Calculated properties

Formula	Space group	System	lab value	Functional	Remark	Result
tetragonal sodium zinc antimonide	No. 129	+2% biaxial strain in the (001) plane	-	DFT-r2SCAN	-	c-axis resistivity scaling figure of merit (ρ_0λ) 322.6 10⁻¹⁶ Ω m²
zinc-blende GeSi	No. 216	-	Si0.5Ge0.5 (diamond-type random alloy, Fd-3m): highest zone-centre phonon = 490 cm⁻¹ (film, 300 K, Raman scattering)	DFT-PBE	without LO-TO splitting	highest-frequency Γ mode without LO–TO splitting 401 cm-1